Formula  Space group  System  measured  Method  Remark  Result
Ba3ZrTi2O9  Cmm2, orthorhombic  -  -  PBEsol  -  longest Ba–neighbour distance in the first coordination sphere 2.982 Å
CaGeO3 perovskite  Pnma, orthorhombic  -  -  HSE06  -  computed min. direct gap 3.894 eV
Sb3Ga3N4As2  P3m1, trigonal  -  -  LDA+SOC  -  mean density of states in a window of roughly ±0.4 eV centred on EF 0.303 states/eV per atom
LaAlGe  I41md  -  -  SevenNet-l3i5 (machine-learned potential)  -  ΔHf -0.73 eV per atom
CdIn2GeO6  P-6m2  on the lattice of ZnIn2GeO6  -  LDA  -  computed band gap 0.00 eV
Ge2CdZnO4  Cm, monoclinic  -  -  r2SCAN  -  conduction-band effective mass 1.07 mₑ
NiAs-type MoN  P6_3/mmc, hexagonal  -  MoN (P63mc): volume 10.01 Å³/atom (diffraction)  LDA  -  V/N 9.7 Å³ per atom
InGaAs2  Pmn2_1, orthorhombic  -  -  PET-OMat-S (machine-learned potential)  -  V/N 26.6 Å³ per atom
PtPdTe2S2  P2/m, monoclinic  -  -  r2SCAN  -  a 5.316 Å; b 3.778 Å; cell parameter along the c axis 6.757 Å; crystallographic density Dx 7.616 g/cc; mean nearest-neighbour distance 2.488 Å; ∠(a, c) of the conventional cell 94.06 deg
Sc3AlN4  Cmmm  -  -  PBE  without LO-TO splitting  top zone-centre optical mode 679 cm⁻¹
Cu2SnS3  Cc  -2% biaxial strain in the (001) plane  -  LDA  -  E(ε) − E(0) 7.501 meV atom⁻¹; direction-averaged in-plane stress σip (positive for tension) -3.177 GPa
Fe3Ni2  C2/m  -2.25% uniaxial strain along [001], other dimensions held  unstrained Fe0.6Ni0.4 (alloy, Fm-3m): ordered moment 2.44 μB (polycrystal, for Fe, 298 K, disordered, neutron scattering)  PBE  -  mean density of states in a window of roughly ±0.2 eV centred on EF 1.006 states/eV per atom; spin polarization near the Fermi level -53.35 %; max. atomic spin moment ms 2.477 Bohr magnetons
Li2TiF6  P4_2/mnm, tetragonal  -1% uniaxial strain along [100]  -  PBE  without LO-TO splitting  top zone-centre optical mode 674 cm⁻¹
Ga2In2PAs3  Cm  -  -  PBEsol  -  crystallographic density Dx 5.242 g/cc; mean nearest-neighbour distance 2.478 Å; a 13.72 Å; b 4.112 Å; cell parameter along the c axis 7.123 Å; ∠(a, c) of the conventional cell 99.96 deg
In5P2Sb3  Imm2  -1% uniaxial strain along [010]  -  r2SCAN  -  V/N 30.9 Å³ per atom
Ge2N2O  Cmc2_1, orthorhombic  -  volume 13.68 Å³/atom (diffraction)  PBE  -  V/N 14.3 Å³ per atom
GeBi2Te4  R-3m  at 3 GPa  -  rev-vdW-DF2  -  volumetric strain -6.503 %
wurtzite MgTe  P63mc  +1% biaxial strain in the (0001) plane  -  PBE  without LO-TO splitting  top zone-centre optical mode 249 cm⁻¹
Zn2SeTe  P3m1, trigonal  +2% biaxial strain in the (0001) plane  -  PBEsol  -  E(ε) − E(0) 6.249 meV atom⁻¹; direction-averaged in-plane stress σip (positive for tension) 2.157 GPa
RbAg4In6  P-6m2  at 8 GPa  -  WC  -  computed band gap 0.00 eV
TiSiC2  P63mc  -  -  PET-OMAD-S (machine-learned potential)  -  bulk modulus B0 179 GPa
CuBiH4  Cmmm, orthorhombic  at 4 GPa  -  PBE+D3(BJ)  -  a 6.011 Å; cell parameter along the c axis 3.130 Å; crystallographic density Dx 7.521 g/cc; mean nearest-neighbour distance 1.752 Å; minimum distance from H to its nearest neighbors 1.611 Å; longest H–neighbour distance in the first coordination sphere 2.115 Å
NiCu4  R-3m  -  -  EAM (force field)  -  V/N 11.6 Å³ per atom
Sr3VO4F  I4/mcm, tetragonal  -  -  PBE+U  -  ΔHf -3.09 eV per atom